Computed values

| Crystal | Symmetry | Case | Theory | Remark | Static dielectric constant | lab value |
|---|---|---|---|---|---|---|
| actinium lutetium oxide Ac₃LuO₆ | Cm, No. 8 | - | DFT (r2SCAN) | - | 22.1 | - |
| rubidium palladium sulfide Rb₂PdS₂ | Immm, No. 71 | - | DFT (r2SCAN) | - | 8.4 | - |
| ordered Cd₀.₅Mg₀.₂₅Zn₀.₂₅S₀.₅Se₀.₅ | Pm, No. 6 | - | DFT (r2SCAN) | - | 8.6 | - |
| ordered CsPbBr₀.₅Cl₂.₅ | Cm, No. 8 | - | DFT (PBEsol) | - | 15.6 | - |
| magnesium nitride MgN₆ | Fddd, No. 70 | - | DFT (PBEsol) | - | 4.1 | - |
| ordered Zn₀.₅Hg₀.₅O | C2/c, No. 15 | -4.5% biaxial strain in the (001) plane, other dimensions held | DFT (r2SCAN) | - | 12.7 | - |
| tetragonal KN₃ | - | -3% uniaxial strain along [100] | DFT (r2SCAN) | - | 5.1 | unstrained KN3 (I4/mcm): static permittivity = 6.9 |
| K₂LiScI₂Br₄ | I4/m, No. 87 | -0.75% biaxial strain in the (110) plane | DFT (r2SCAN) | - | 12.0 | - |
| Fr3HBr2 | P-3m1 | - | DFT (r2SCAN) | - | 6.8 | - |
| lanthanum scandium oxide LaScO₃ | R3̄, No. 148 | on the lattice of LaLuO3 | DFT (PBEsol) | - | 35.3 | unstrained LaScO3 (Pnma): static permittivity = 30 (298 K) |
| Ruddlesden-Popper Sr2TiO4 | I4/mmm | - | DFT (r2SCAN) | - | 59.2 | static permittivity = 37.4 (Ruddlesden-Popper n=1, ceramic, 300 K, dielectric measurement) |
| beryllium zinc sulfide BeZn₃S₄ | P4̄3m, No. 215 | - | DFT (LDA) | - | 8.5 | - |
| yttrium indium sulfide Y₃InS₆ | R3, No. 146 | - | DFT (PBEsol) | - | 17.9 | - |
| LiO | P-6m2 | - | r²SCAN+D3(BJ)-ATM | - | 9.0 | - |
| Ga₂SiSe | I4̄2d, No. 122 | - | DFT (PBEsol) | doubtful | 16.4 | - |
| Mg₂CdTe₂Se | Cmc2₁, No. 36 | - | DFT (r2SCAN) | - | 8.1 | - |